Simulation summary

crystal & space group & system & method & volume [Å³ per atom] & experimental value \\
\hline
NbSiZr & P3m1 & - & MACE-MPA-0 (machine-learned potential) & 19 & - \\
alpha-Sn & Fd-3m & +1.6% biaxial strain in the (110) plane & GFN1-xTB (tight binding) & 35 & unstrained Sn (Fd-3m): volume 34.19 Å³/atom (diffraction) \\
antifluorite dipotassium oxide & Fm-3m & - & r²SCAN & 22 & volume 22.22 Å³/atom (diffraction) \\
CdSe2Zn & P-4m2 & -1% [001] uniaxial strain & Stillinger-Weber (force field) & 25 & - \\
antifluorite rubidium telluride & - & -3% [001] uniaxial strain & r²SCAN & 52 & - \\
wurtzite zinc sulphide & P63mc & at a pressure of 2.5 GPa & PBE & 19 & ZnS (P63mc) at ambient pressure: volume 19.81 Å³/atom (diffraction) \\
MgO2Zn & R-3m & - & PBEsol & 10 & - \\
cubic SrF2 & Fm-3m & - & PBEsol+D3 & 16 & volume 15.54 Å³/atom (diffraction) \\
CHf2N2V & P3m1 & - & r²SCAN+rVV10 & 11 & - \\
B1 scandium arsenide & - & - & MACE-MPA-0 (machine-learned potential) & 21 & volume 20.39 Å³/atom (diffraction) \\
antifluorite lithium telluride & - & - & PBEsol & 22 & volume 22.93 Å³/atom (diffraction) \\
cubic barium fluoride & - & at a pressure of 8 GPa & PBE+D3(BJ) & 18 & BaF2 (Fm-3m) at ambient pressure: volume 19.86 Å³/atom (diffraction) \\